{"compound": "orthorhombic InS", "space_group": "Pnnm, No. 58", "system": "Te dopant on a S site (TeS), 1 out of 16", "method": "HSE06", "computed widest gap near the Fermi level [eV]": 2.103, "computed gap between filled and empty levels [eV]": 2.103, "experimental value": "undoped InS (orthorhombic, Pnnm): band gap = 2.11 eV (single crystal, 10 K, optical absorption)"}
{"compound": "triclinic MoNbS2Se2", "space_group": "P-1, No. 2", "system": "neutral Mo antisite on the Se site (MoSe) (next to 2 Mo and 1 Nb), supercell size: 24 atoms, reference: pure elements", "method": "r2SCAN", "remark": "doubtful: it includes the strain energy of another functional's geometry", "formation energy [eV]": 3.8}
{"compound": "triclinic Co2Cu6Ni3Pt5", "space_group": "P1, No. 1", "method": "EAM (force field)", "shear modulus (Hill average) [GPa]": 51.47, "Young's modulus (Hill average) [GPa]": 140.2, "highest zone-centre vibration of the computed cell [cm⁻¹]": 271.6, "energy of mixing from CoNi4Cu3 and CoPt4Cu3 in the Cm structure [meV/atom]": -62.90, "Poisson's ratio (Hill average)": 0.362, "longitudinal speed of sound in a polycrystal [km/s]": 4.101}
{"compound": "MgPt5Zn4", "space_group": "P4/mmm", "system": "(101) surface, 8.5 Å film", "method": "WC", "remark": "doubtful: it includes the strain energy of another functional's geometry", "surface energy [J/m2]": 2.2}
{"compound": "TaNb2Co9", "space_group": "P4/mmm", "system": "neutral Co-on-Ta antisite, 48-atom cell, from the pure elements", "method": "PBEsol", "formation energy [eV]": 2.3}
{"compound": "Ga2Al2P3As", "space_group": "P3m1", "system": "neutral Al vacancy (next to 4 P), 32-atom cell", "method": "PBEsol", "largest spin moment on one atom [μB]": 0.274}
{"compound": "tetragonal MoRh4", "space_group": "I4/m, No. 87", "system": "(110) face, 12.8 Å thick layer", "method": "rev-vdW-DF2", "density of states within about 0.2 eV of the Fermi level [states/eV per atom]": 1.203}
{"compound": "tetragonal Co8V", "space_group": "I4/mmm, No. 139", "system": "(110) face, 5.2 Å thick layer", "method": "MACE-MPA-0 (machine-learned potential)", "surface energy [J/m2]": 2.7}
{"compound": "monoclinic Al2GaN3", "space_group": "C2/m, No. 12", "system": "P dopant on a N site (PN) (site 1 of 4), 1 out of 18", "method": "SOGGA", "computed widest gap near the Fermi level [eV]": 1.558, "computed gap between filled and empty levels [eV]": 1.558, "experimental value": "Al2GaN3 (alloy, P63mc): band gap = 4.87 eV (film, optical transmittance and reflectance)"}
{"compound": "orthorhombic In5La3", "space_group": "Cmcm, No. 63", "method": "r2SCAN", "formation energy [eV/atom]": -0.7}
{"compound": "orthorhombic S3SnZr", "space_group": "Pnma, No. 62", "system": "(010) face, 3.7 Å thick layer", "method": "HISS", "computed smallest direct gap [eV]": 3.180, "experimental value": "bulk S3SnZr (Pnma): band gap = 1.21 eV (powder, optical measurement)"}
{"compound": "monoclinic MoSe4Ta", "space_group": "C2/m, No. 12", "method": "MS-B86bl", "remark": "doubtful: it includes the strain energy of another functional's geometry", "formation energy [eV/atom]": -0.7}